Computed values

compound	space group	case	functional	remark	result	experiment
KNaSi8	P2/m	-	a learned potential, harmonic, on a structure that the potential relaxed and DFT didn't	-	frequency of the softest zone-centre optic mode with a machine-learning interatomic potential (negative when imaginary) 48 cm^-1; ω_max(Γ) (MLIP, no LO-TO splitting) 509 cm^-1; phonon ω_min over cell-doubling q (ML potential, < 0 if imaginary) 11 cm^-1; wavenumber of the largest imaginary mode from a machine-learned force field (written as negative, 0 if absent) 0 cm^-1; upper limit of the phonon spectrum predicted by an ML potential 509 cm^-1; mean phonon frequency ⟨ω⟩ (MLIP) 279 cm^-1	-
monoclinic VO2	P2_1/c	-	DFT-PBEsol	-	W (frontier d-orbital bandwidth) 2.64 eV; largest hopping integral in the frontier d bands 0.293 eV; number of dimensions spanned by the strong hopping paths 3; spread of the on-site energies of the frontier d orbitals 0.67 eV	-
KCaAu2Sb2	P-3m1	-	r2SCAN+rVV10	-	ΔHf -0.7 eV/atom	-
NaLiBa2F6	Fm-3m	-	r2SCAN, harmonic	-	min ω_opt(Γ) (r2SCAN, < 0 if imaginary) -79 cm^-1; r2SCAN maximum zone-center phonon frequency without the nonanalytic correction 446 cm^-1; DFT (r2SCAN) frequency of the lowest-lying period-doubling lattice mode (imaginary taken as negative) -53 cm^-1; softest unstable phonon frequency calculated with the r2SCAN functional (negative, or 0 if there is none) -79 cm^-1; ω_max (r2SCAN) 509 cm^-1	-
TlSbSe2	P2_1/m	-	DFT-PBE	-	magnetic moment per atom 0.0 μB per atom	-
TlBiCu2O4	Imm2	-	a study of an altermagnet's splitting in HSE06 (with r2SCAN+rVV10's k-mesh correction)	from a coarse k-mesh	HSE06 mean altermagnetic band splitting 0.024 eV	-
thortveitite-type Mg2As2O7	-	-	r2SCAN+rVV10	-	bulk modulus K 120 GPa	-
NbB2	P63/mmc	-	DFT-r2SCAN	-	V/N 11 Å³/atom	-
Gd2Y3P4	C2/m	-	DFT-PBE	-	maximum local magnetic moment 6.96 μB; saturation magnetisation μ_0M_s 0.00 T; unsigned degree of spin polarisation at EF 0.0 %; FM stabilisation energy against the most favourable competing order -10 meV per magnetic atom	-
Nb3C14Te6	P3	-	r2SCAN+rVV10	-	ΔHf -0.2 eV/atom	-
MgMnV4O6	P3m1	-	r2SCAN+U	-	V/N 10 Å³/atom	-
OsOCl2	Immm	-	r2SCAN+rVV10	-	magnetic moment per atom 0.0 μB per atom	-
Na3Fe4O8	P-4	-	r2SCAN+U	-	crystal density 3.42 g cm⁻³; energy relative to competing phases 88 meV per atom	-
Na2PbI4	Cmmm	-	DFT-r2SCAN	-	r2SCAN electronic dielectric constant 4.15	-
ThGeO4	I41/amd	-	DFT-HSE06	-	calculated minimum direct energy gap 6.02 eV	-
NaNbCl6	P21	-	r2SCAN+rVV10	-	magnetic moment per atom 0.0 μB per atom	-
TlInCl2	Fm-3m	-	r2SCAN+rVV10	-	calculated electronic band gap 1.8 eV	-
BaSi2S5	P-42_1c	-	DFT-r2SCAN	-	magnetic moment per atom 0.0 μB per atom	-
Cs2CoI4	Pnma	-	DFT-r2SCAN	-	maximum local magnetic moment 2.45 μB; saturation magnetisation μ_0M_s 0.00 T; FM stabilisation energy against the most favourable competing order -4 meV per magnetic atom	-
YbAs2O4Cl	P2_1/c	-	DFT-r2SCAN	the magnetic order is undecided	maximum local magnetic moment 0.88 μB; saturation magnetisation μ_0M_s 0.00 T; unsigned degree of spin polarisation at EF 0.0 %; FM stabilisation energy against the most favourable competing order -1 meV per magnetic atom	-
LiBO2	Pna2_1	start: r²SCAN	G₀W₀@r2SCAN	-	smallest direct quasiparticle gap from G0W0 on top of r2SCAN 11.99 eV; ΔEg (direct minus fundamental, G0W0 from r²SCAN) 0.40 eV	LiBO2 (P21/c): optical gap 7.56 eV (vacuum-UV transmission cutoff)
Ni3GeBiS2	R-3m	-	DFT-r2SCAN	-	V/N 16 Å³/atom	-
KFe3SiO7	P3	-	DFT-r2SCAN	-	magnetic moment per atom 0.4 μB per atom	-
C15 ScAl2	-	-	DFT-r2SCAN	-	V/N 18 Å³/atom	-
MnNiGe	F-43m	-	DFT-r2SCAN	-	maximum local magnetic moment 3.54 μB; saturation magnetisation μ_0M_s 0.91 T; unsigned degree of spin polarisation at EF 11 %; FM stabilisation energy against the most favourable competing order 116.4 meV per magnetic atom	-
La2V2As2O3	I4/mmm	-	DFT-r2SCAN	-	V/N 17 Å³/atom	-
Li2CdAl2Te5	Cm	-	HSEsol	-	calculated minimum direct energy gap 2.04 eV; crystal density 4.53 g cm⁻³; energy relative to competing phases 21 meV per atom	-
Er2Ni2In	P4/mbm	-	DFT-r2SCAN	-	first-step O2 uptake by mass 4.2 %	-
FeNbTe2	P2_1/c	-	r2SCAN+rVV10	the magnetic order is undecided	magnetic moment per atom 0.5 μB per atom	-
RbHgBi	P6_3/mmc	-	DFT-r2SCAN	-	magnetic moment per atom 0.0 μB per atom	-
B-type Dy2O3	-	compare: structure	PBEsol against the same structure	-	E − E_ref (PBEsol, ref: lower-energy structure in the trial report) 24 meV per atom	-
K2CuPdCl6	P2_1/m	-	r2SCAN+rVV10	-	V/N 30 Å³/atom	-